CdSnSb₂ (space group No. 156), uniaxially strained by +1% along [0001] | PBEsol | DOS within ~0.2 eV of EF 0.280 states/eV per atom | strain energy per atom 0.292 meV atom⁻¹ | σ_uniaxial (tensile > 0) 0.572 GPa
MnNiTe₂ (space group No. 164) | LDA | DOS within ~0.2 eV of EF 0.699 states/eV per atom | average electron speed at the Fermi level 3.609 10⁵ m/s | spin polarization around the Fermi energy -10.87 % | largest local spin magnetic moment μ_spin 3.158 Bohr magnetons
CrNbS₄ (space group No. 187), +1% (0001) biaxial strain, out-of-plane dimension fixed | rVV10 (remark: doubtful) | DOS within ~0.2 eV of EF 0.537 states/eV per atom | strain energy per atom 2.041 meV atom⁻¹ | average in-plane stress (tensile positive) 2.026 GPa
MgAu₂C₂ (space group No. 164) | r2SCAN | DOS within ~0.2 eV of EF 0.502 states/eV per atom
PtIrSi₂ (space group No. 31) | WC | DOS within ~0.2 eV of EF 0.134 states/eV per atom
Hf₃SiO₄ (space group No. 44) | r2SCAN | DOS within ~0.2 eV of EF 0.373 states/eV per atom
Ni3Cd3Te4 (space group Pm), -0.8% biaxial strain in the (010) plane | r2SCAN+rVV10 | DOS within ~0.2 eV of EF 0.454 states/eV per atom
Fe₂CoPd (space group No. 47) | PBEsol | DOS within ~0.2 eV of EF 1.020 states/eV per atom | average electron speed at the Fermi level 2.805 10⁵ m/s | spin polarization around the Fermi energy -69.26 % | largest local spin magnetic moment μ_spin 2.724 Bohr magnetons
GaAlAs2 (space group P4/mmm) | LDA | DOS within ~0.2 eV of EF 0.490 states/eV per atom | average electron speed at the Fermi level 6.883 10⁵ m/s
Ta₃V₃GaGe (space group No. 146), at p = 10 GPa | PBEsol | DOS within ~0.2 eV of EF 1.470 states/eV per atom
WMoSi₄ (space group No. 12), +0.75% biaxial strain parallel to (001) | PBE | DOS within ~0.2 eV of EF 0.095 states/eV per atom | strain energy per atom 2.302 meV atom⁻¹ | average in-plane stress (tensile positive) 3.635 GPa
RuCoSi₄ (space group No. 166) | PBE | DOS within ~0.2 eV of EF 0.310 states/eV per atom
Ti₂TaPd₃Ge₃ (space group No. 38) | LAK | DOS within ~0.2 eV of EF 0.449 states/eV per atom
TiSSe (space group P3m1) | LDA | DOS within ~0.2 eV of EF 0.270 states/eV per atom | average electron speed at the Fermi level 3.721 10⁵ m/s
Ta₄GeC₃ (space group No. 215), uniaxially strained by +0.5% along [001] | PBE+SOC | DOS within ~0.2 eV of EF 0.382 states/eV per atom
AlGa₂Sb₃Te₉, two-dimensional (2D) nanosheet | PBE | DOS within ~0.2 eV of EF 0.210 states/eV per atom
CoPtNi (space group Imm2) | PBEsol | DOS within ~0.2 eV of EF 1.002 states/eV per atom | average electron speed at the Fermi level 3.094 10⁵ m/s | spin polarization around the Fermi energy -62.69 % | largest local spin magnetic moment μ_spin 1.865 Bohr magnetons
TiB2 (space group P6/mmm), at 16 GPa | MS2 | DOS within ~0.2 eV of EF 0.122 states/eV per atom
Ba₂SbTaO₆ (space group No. 123) | revPBE | DOS within ~0.2 eV of EF 0.114 states/eV per atom
rock-salt HfN (space group Fm-3m) | PBEsol | DOS within ~0.2 eV of EF 0.300 states/eV per atom | average electron speed at the Fermi level 11.04 10⁵ m/s | unscreened plasma energy averaged over polarisation directions 9.347 eV | direction-averaged ρλ 6.491 10⁻¹⁶ Ω m²; vs experimental value: HfN (Fm-3m): plasma energy = 8.01 eV (film, 295 K, Drude-Lorentz fit to published optical spectra)
L10 NiFe, at p = 20 GPa | r2SCAN | DOS within ~0.2 eV of EF 0.513 states/eV per atom | average electron speed at the Fermi level 5.919 10⁵ m/s | spin polarization around the Fermi energy -54.88 % | largest local spin magnetic moment μ_spin 2.989 Bohr magnetons; vs experimental value: Fe0.5Ni0.5 (alloy, Fm-3m) at ambient pressure: ordered moment = 2.6 μB (for Fe, neutron diffraction and magnetometry)
BaFe₂HfO₆ (space group No. 123) | LAK | DOS within ~0.2 eV of EF 0.299 states/eV per atom | spin polarization around the Fermi energy -41.52 % | largest local spin magnetic moment μ_spin 3.970 Bohr magnetons
ZrCoH₃ (space group No. 63) | PW91 | DOS within ~0.2 eV of EF 0.495 states/eV per atom
CaAl2Ge2 (space group P-3m1), on the lattice of YAl2Ge2 | PBEsol | DOS within ~0.2 eV of EF 0.178 states/eV per atom